DFT results

Calculations on CuInSn2O6 (R3) with MACE-MPA-0 (machine-learned potential) yield a lowest optical phonon at the zone centre (negative if imaginary) of 78.98 cm⁻¹.

Calculations on Ga2Ge2Te5 (P-3m1) (-1.2% isotropic strain within the (0001) plane) with r2SCAN+rVV10 (remark: doubtful: the k-mesh, or the interpolation on it, may be too coarse) yield a density of states within about 0.2 eV of the Fermi level of 0.338 states/eV per atom.

With r²SCAN, we obtain for K2AgSbBr6 (Fm-3m) a volume of 34 Å³/atom.

With GGA-PBEsol, we obtain for Ge2PdPt3Si2 (Pm) a density of states within about 0.2 eV of the Fermi level of 0.255 states/eV per atom.

With r²SCAN, we obtain for a sheet of GaIn3SSe3 (biaxially strained in plane by -0.75%) a mean electron effective mass of 0.21 m_e.

With GGA-PBEsol, we obtain for IK4P (R-3m) (remark: doubtful: differences from other cells or methods may come from unequal k-meshes, smearings or other settings) a bulk modulus of 10 GPa.

Calculations on CsNa3S2 (C2/m) with PBEsol+D3(BJ) yield a mean electron effective mass of 0.30 m_e.

Calculations on MoNbP4Ta2 (P3m1) (+4.5% isotropic strain within the (0001) plane) with WC yield a volume of 16 Å³/atom.

With LDA (VWN), we obtain for Al2GaSb3 (Imm2) a calculated band gap of 0.7 eV.

Calculations on TiCo6Ge3Si3 (P6mm) with PET-OMat-S (machine-learned potential) yield a volume of 12 Å³/atom.

With WC, we obtain for Ag4NaSb2 (R-3m) a density of states within about 0.2 eV of the Fermi level of 0.285 states/eV per atom.

With r²SCAN, we obtain for CdSe2Te2Zn3 (Pm) (at 0.5 gigapascals) (remark: doubtful) a hole mass (harmonic mean over directions) of 0.484 m_e.

With revTPSS, we obtain for ClCs2PTi (P-6m2) a calculated band gap of 0.0 eV.

With PET-MAD-S 1.6 (machine-learned potential), we obtain for WMo (P4/mmm) (on the lattice of WRu) (remark: without LO-TO splitting) a highest zone-center phonon frequency of 256 cm-1.

With GGA-PBEsol, we obtain for VTiC2 (P-6m2) a density of 4.641 g/cm³, a mean distance to the nearest neighbour of 2.023 Å, a lattice constant a of 3.505 Å, a lattice constant c of 4.131 Å and a mean distance from the V site to its 5 nearest neighbours of 2.040 Å.

With MACE-MPA-0 (machine-learned potential), we obtain for HfSi4TiZr2 (Pmm2) a formation energy of -0.5 eV/atom.

Calculations on Al2As6Ga3In (P3m1) (+1% isotropic strain within the (11-20) plane) with r²SCAN yield a volume of 24 Å³/atom.

Calculations on HfSnS2Se2 (P3m1) (+1.5% biaxial strain in the (0001) plane) with r2SCAN+rVV10 yield a volume of 25 Å³/atom.

Calculations on Mo6NiPt (P4/mmm) (using the Fe6PtNi cell parameters) with vdW-DF-cx yield a density of states within about 0.2 eV of the Fermi level of 1.063 states/eV per atom.

With LDA, we obtain for As3Ga7N3Sb (R3m) a density of states within about 0.4 eV of the Fermi level of 0.159 states/eV per atom.

As measured, unstrained As2Cd2Sr (P-3m1) has a = 4.46, c = 7.42 Å. Calculations on As2Cd2Sr (P-3m1) (+2.4% isotropic strain within the (0001) plane) with GGA-PBEsol yield a lattice constant a of 4.548 Å, a lattice constant c of 7.213 Å, a density of 5.941 g/cm³, a mean distance to the nearest neighbour of 2.841 Å, a shortest distance from As to its first shell of neighbours of 2.757 Å and a longest distance from As to its first shell of neighbours of 3.178 Å.

Calculations on Ga4SSeTe2 (P3m1) with optB86b-vdW (remark: doubtful: the gap is so narrow that the bands may be inverted) yield a hole mass (harmonic mean over directions) of 0.274 m_e.

Measurements on N4Sn3 (γ, spinel, Fd-3m) find a band gap of 1.55 eV. With HSE06@PBE, we obtain for N4Sn3 (P31c) a calculated band gap of 1.4 eV.

Calculations on CrF6Rb3 (Fm-3m) with r²SCAN yield a largest spin moment on one atom of 2.870 μB.